Simulation summary

r2SCAN+D3 predicts that CsCl-type FeTi has a bulk modulus of 213 GPa. MACE-MPA-0 (a learned potential that was trained on PBE), at its own relaxed structure and not DFT's gives tetragonal U3Si an energy of formation of -0.23 eV/atom. Experiment gives it a formation enthalpy of -100 kJ/mol (fluorine bomb calorimetry). vdW-DF3-opt2 gives hexagonal close-packed Y a volume of 31.7 Å³/atom. Experiment gives Y (P63/mmc) a volume of 33.01 Å³/atom (diffraction). HSEsol predicts that alpha-NiS (P63/mmc, hexagonal) has an energy of formation of -0.78 eV/atom. Experimentally, it has a formation enthalpy of -92.8 kJ/mol, or -0.481 eV/atom (NiAs type, 298 K). HISS gives B2 CsBr (geometry from r2SCAN plus rVV10 nonlocal correlation) a computed least direct gap of 6.30 eV. Experimentally, CsBr (Pm-3m) has a band gap of 7.3 eV. PBEsol gives Ti2CS MAX phase a volume of 12.1 Å³/atom. As measured, it has a volume of 12.49 Å³/atom (diffraction). rev-vdW-DF2 predicts that rock-salt PdH has an energy of formation of -0.05 eV/atom. MACE-MPA-0 (a learned potential that was trained on PBE), at its own relaxed structure and not DFT's predicts that orthorhombic PbBr2 has an energy of formation of -0.92 eV/atom. Experimentally, it has a formation enthalpy of -66.3 kcal/mol, or -0.958 eV/atom (298 K). r2SCANh gives YFe3 (R-3m) a spin moment of Y of 0.65 μB and a spin moment of Fe of 2.93 μB. Measurements on it find an ordered moment of 1.77 μB (polycrystal, for Fe, 2 K, mean over Fe sites). PBE+D3 gives Al3Pd2Sm (P6/mmm, hexagonal) a longitudinal speed of sound of 5.48 km/s, a transverse speed of sound of 3.09 km/s and a Debye temperature of 394 K. HSEsol gives chalcopyrite FeCuS2 a highest phonon at Γ with LO-TO splitting of 405 cm⁻¹. PBEsol gives ErCl3 (C2/m) (remark: 4f levels left out) a computed band gap of 5.05 eV. HSE06 predicts that L12 Pt3Er has a volume of 16.7 Å³/atom. In experiments on it, the volume is 16.63 Å³/atom (diffraction). r2SCANh gives scheelite-type BaWO4 (I41/a) (on the r2SCAN structure) a computed least direct gap of 6.15 eV. G₀W₀@r2SCAN, plus r2SCAN's shift by spin-orbit coupling predicts that PtS (P42/mmc, tetragonal) (geometry: r2SCAN) has a computed band gap of 1.34 eV. In experiments on PtS (P42/mmc), the band gap is 0.64 eV (tetragonal, B17, polycrystal, thermal gap, p-type). HSE06 gives WAl6Ca4O16 (I-43m, cubic) a bulk modulus of 89 GPa. In the lab, WAl6Ca4O16 (sodalite type) shows a bulk modulus of 59 GPa.